Computed values

formula  space group  system  experiment  theory  remark  theoretical bandgap energy [eV]
KNaCdSnS4  I-4  (100)-oriented surface, t_film = 7.0 Å  -  hybrid DFT (HSE06)  -  3.11
La2Y4Sn3O2  I4/mmm  (101)-oriented surface, t_film = 9.1 Å  -  hybrid DFT (HSE06)  doubtful: the gap is so narrow that the bands may be crossed or inverted  0.03
Zr6RuTeSe  P-6  -  -  rSCAN  -  0.00
KNa2VO4  -  slab model of the (100) surface, roughly 14 angstroms thick, using the ordered phase's crystallographic axes, outermost oxygen atoms replaced by sulfur  -  hybrid DFT (HSE06)  -  3.19
MgAgBi  F-43m  (110)-oriented surface, t_film = 21.1 Å  -  HSEsol  -  0.00
K2NaGaAs2  -  (010) film, about 7 Å thick, with Rb for the outermost K  -  HISS  -  1.19
HfZrAg  P4/mmm  -  -  hybrid DFT (HSE06)  -  0.00
KAuS3  C2/c  (001)-oriented surface, t_film = 13.8 Å  -  HISS  -  3.32
K4ThO4  C2/m  (010)-oriented surface, t_film = 3.7 Å  -  HSEsol+SOC  -  2.17
K8Na4P2BiSb  Imm2  -  -  hybrid DFT (HSE06)  -  0.68
AgNiO2 (silver nickel oxide)  -  slab model of the (001) surface, roughly 7 angstroms thick, using the ordered phase's crystallographic axes, outermost silver atoms replaced by gold  -  DFT (PBEsol)  -  0.00
CoRuNi2Si2  Pmn21  -  -  PBEsol+SOC  -  0.00
CdInPS  R3m  (11-20)-oriented surface, t_film = 4.1 Å  -  hybrid DFT (HSE06)  -  2.88
MoAs2 (molybdenum diarsenide)  Cmc21  (010)-oriented surface, t_film = 11.7 Å  bulk MoAs2 (C2/m): band gap 0 eV (a metal, no gap)  r2SCAN+SOC  -  0.00
RhAl2Cu2  P4/m  -  -  DFT-LDA  -  0.00
NiWO4 (nickel tungsten oxide)  P21/c  (010)-oriented surface, t_film = 4.7 Å  bulk NiWO4 (monoclinic wolframite, P2/c): band gap 3.0 eV (powder, 300 K, optical absorption)  DFT (r2SCAN)  -  2.37
Hf5TiTe6  P-62m  -  -  r2SCAN-L  -  0.00
Mo3S2SeTe3  Cm  atomically thin sheet, 1 monolayer  -  HISS  -  1.81
LiScTiRuO6  P21  -  -  N12  -  0.00
VMoN  P4/nmm  (100) surface, 5.8 Å film  -  hybrid DFT (HSE06)  -  0.00
Fr4OCl2  I4/mmm  (100)-oriented surface, t_film = 11.6 Å  -  HISS  -  2.02
anatase titanium(IV) oxide  I41/amd  (101)-oriented surface, t_film = 10.5 Å  bulk TiO2 (anatase, I41/amd): band gap 3.2 eV (bulk)  hybrid DFT (HSE06)  -  4.16
Nb2WSe2S4  Cm  -  -  DFT (r2SCAN)  -  0.00
CaLaPdAu  F-43m  (110)-oriented surface, t_film = 10.2 Å  -  r2SCAN+SOC  -  0.00